ordered Zr0.5Ti0.5O2 (P2/c) | r2SCAN | K0 202 GPa [measured: Zr0.5Ti0.5O2 (columbite-type (alpha-PbO2), disordered cations, Pbcn): bulk modulus = 144 GPa (ceramic, 300 K, high-pressure x-ray diffraction)]
TlBa2Cr2F11 (I4/mmm) | HSE06 | computed minimum direct energy gap 5.89 eV | computed fundamental gap including spin–orbit effects 5.87 eV
Ti2OF5 (P3221) | r2SCAN+U | principal EFG component Vzz at the Ti site -6.98 ×10²¹ V/m² | EFG asymmetry parameter η at the Ti site 0.98 | magnitude of the Ti quadrupole coupling constant 41.7 MHz | max. NQR freq. (Ti) 8.01 MHz | principal EFG component Vzz at the O site -1.58 ×10²¹ V/m² | EFG asymmetry parameter η at the O site 0.83
CsSr2GaO4 (Cmcm) | r2SCAN shifted to the HSE06 gap | na(589 nm) 1.85 | refractive index along the b axis at 589 nm 1.83 | refractive index along the c axis at 589 nm 1.84
LaY2Ni (P4/mmm) | r2SCAN | imaginary part of the interband dielectric function at 3 eV 8.5 | imaginary part of the interband dielectric function at 5 eV 5.8
LuCoGa5 (P4/mmm) | r2SCAN | mean ε2 over 800–2500 nm (interband only, no Drude term) 28
PbAl2GeO6 (C2/c) | r2SCAN shifted to the HSE06 gap+SOC | direct absorption onset at α = 1 μm⁻¹ 4.73 eV | computed blueshift of the absorption onset from the bandgap 0.04 eV | direct absorption onset at α = 10 μm⁻¹ 4.93 eV | linear absorption coefficient (direct transitions, 589 nm) 0.00 per μm | ideal solar conversion efficiency of a 0.5 micron thick PV cell without phonon-assisted absorption 0.0 %
La3Ru3Ga (Cmcm) | r2SCAN | imaginary part of the interband dielectric function at 0.5 eV 51 | imaginary part of the interband dielectric function at 0.75 eV 48 | imaginary part of the interband dielectric function at 1 eV 43 | imaginary part of the interband dielectric function at 1.25 eV 39 | imaginary part of the interband dielectric function at 1.5 eV 31 | imaginary part of the interband dielectric function at 2 eV 26
ordered BaSn0.5Ge0.5 (P21/m) | r2SCAN | germanium 4s occupation number per atom 1.6 | occupied Ge 4s band center relative to the Fermi level -8.15 eV | germanium 4p occupation number per atom 3.6 | occupied Ge 4p band center relative to the Fermi level -1.99 eV
Cs2Ag2HgCl6 (R-3m) | r2SCAN+rVV10 | average electron effective mass 0.26 m_e
TaNiB (Cmcm) | r2SCAN | average Bader volume per Ta atom 12.0 Å³ | average Bader volume per Ni atom 12.3 Å³ | average Bader volume per B atom 8.7 Å³
Ag3ZnSn (P21/m) | r2SCAN | unscreened Drude ħω_p 6.68 eV | minimum Drude plasma frequency over polarization directions 6.13 eV | lowest plasmon energy ħω_pl 8.90 eV | Q_LSP (−ε′/ε″) at 633 nm 1.1 | solar absorptivity of the opaque material 23 % | T_lum (film thickness 10 nm) 28 %
YCoSiN (P4/nmm) | r2SCAN | principal EFG component Vzz at the Si site -0.85 ×10²¹ V/m² | EFG asymmetry parameter η at the Si site 0.00 | principal EFG component Vzz at the N site -1.54 ×10²¹ V/m² | EFG asymmetry parameter η at the N site 0.00 | magnitude of the N quadrupole coupling constant 0.763 MHz | max. NQR freq. (N) 0.572 MHz
KAuO2 (Pmmm) | r2SCAN | C44 20.1 GPa | C55 19.4 GPa | C66 7.6 GPa
Te2O3F2 (P-1) | r2SCAN+rVV10 | energy above hull (E_hull) 0.0 meV atom⁻¹ | cohesion energy 3.76 eV atom⁻¹ | crystal density 5.71 g/cm^3 | spin-orbit-corrected formation energy per atom -1.549 eV atom⁻¹
ZrNi2Ga3 (P6/mmm) | r2SCAN | unscreened Drude ħω_p 4.65 eV | minimum Drude plasma frequency over polarization directions 4.59 eV | lowest plasmon energy ħω_pl 15.85 eV | solar absorptivity of the opaque material 47 % | T_lum (film thickness 10 nm) 24 % | bandwidth of hyperbolic dispersion 0.00 eV